{"compound": "MgGaAl", "space_group": "I41/amd", "method": "DFT-r2SCAN", "net moment [μB/atom]": 0.00}
{"compound": "Sr2GaO3Cl", "space_group": "P4/nmm", "method": "DFT-r2SCAN", "net moment [μB/atom]": 0.00}
{"compound": "MgAl2", "space_group": "I41/amd", "method": "DFT-r2SCAN", "density [g/cm³]": 2.43, "energy above competing phases [meV/atom]": 35, "cohesive energy [eV/atom]": 2.94, "states at Fermi level [per eV per atom]": 0.39}
{"compound": "Zn2GaSbN4", "space_group": "Pna21", "method": "DFT-r2SCAN", "volume [Å³/atom]": 12.4}
{"compound": "Ag2MnCl4", "space_group": "Cmmm", "method": "r²SCAN+U+rVV10", "volume [Å³/atom]": 23.1}
{"compound": "BaCl2", "space_group": "P-62m", "method": "r²SCAN+rVV10", "density [g/cm³]": 4.00, "energy above competing phases [meV/atom]": -1478, "cohesive energy [eV/atom]": 4.64, "measured": "BaCl2 (Pnma): density = 3.9 g/cm³ (given as relative density), cohesive energy = 4.42 eV per atom (heats of formation)"}
{"compound": "HfAu4", "space_group": "I4/m", "system": "element: Au", "method": "PBEsol, harmonic", "lowest optical phonon at Γ (negative if imaginary) by PBEsol [cm⁻¹]": 79, "highest phonon at Γ without the LO shift by PBEsol [cm⁻¹]": 142, "lowest phonon among the waves that double the cell (negative if imaginary) by PBEsol [cm⁻¹]": 44, "most imaginary phonon (negative, or 0 if there is none) by PBEsol [cm⁻¹]": 0, "top of the phonon spectrum by PBEsol [cm⁻¹]": 158, "mean phonon frequency by PBEsol [cm⁻¹]": 101}
{"compound": "CdZnSe2", "space_group": "P3m1", "method": "r²SCAN+rVV10", "calculated band gap [eV]": 1.17, "measured": "CdZnSe2 (alloy, F-43m): band gap = 2.1 eV (experimental value quoted from Adachi's 2009 compilation)"}